Simulation summary

ScAl5N6 (space group P3m1), +3% biaxial strain parallel to (0001), zero out-of-plane strain by DFT-HSE06 → calculated band gap 4.16 eV
cubic diamond (carbon), [110]–[001] shear strain: +3% by DFT-HSE06 → calculated band gap 5.27 eV [experiment: unstrained C (diamond, Fd-3m): band gap = 5.4 eV (300 K)]
Li5NBr2 (space group Immm), at p = 8 GPa by TASK → calculated band gap 3.67 eV
Te (tellurium) (space group R-3) by DFT-PBEsol (remark: doubtful: it relaxed to a cell whose proportions differ from the given one's by over 8%) → calculated band gap 0.04 eV [experiment: Te (P3121): band gap = 0.33 eV]